Simulation summary

compound  symmetry  theory  formation energy [eV atom⁻¹]  experiment
lanthanum oxytelluride (La2O2Te)  I4/mmm  r2SCAN  -3.30  -
TaNi3  P21/m  r²SCANh  -0.33  -
D023 zirconium trialuminide  -  LAK  -0.52  formation enthalpy = -206.4 kJ/mol (D023 tetragonal (tI16), 298 K, solution calorimetry in liquid Al)
Heusler InTiPd2  -  PET-OMATPES (a learned potential that was trained on r²SCAN), at its own relaxed structure and not DFT's  -0.62  -
D024 Pd3Ti  P63/mmc  r2SCAN  -0.66  formation enthalpy = -260 kJ/mol
copper aluminium ditelluride (CuAlTe2)  I-42d  BEEF-vdW  -0.34  -
InTlP2Se6  P-1  PBEsol  -0.26  -
anhydrous lithium hydroxide (LiOH)  P4/nmm  r²SCAN0  -1.67  formation enthalpy = -484.9 kJ/mol (tetragonal, 298 K)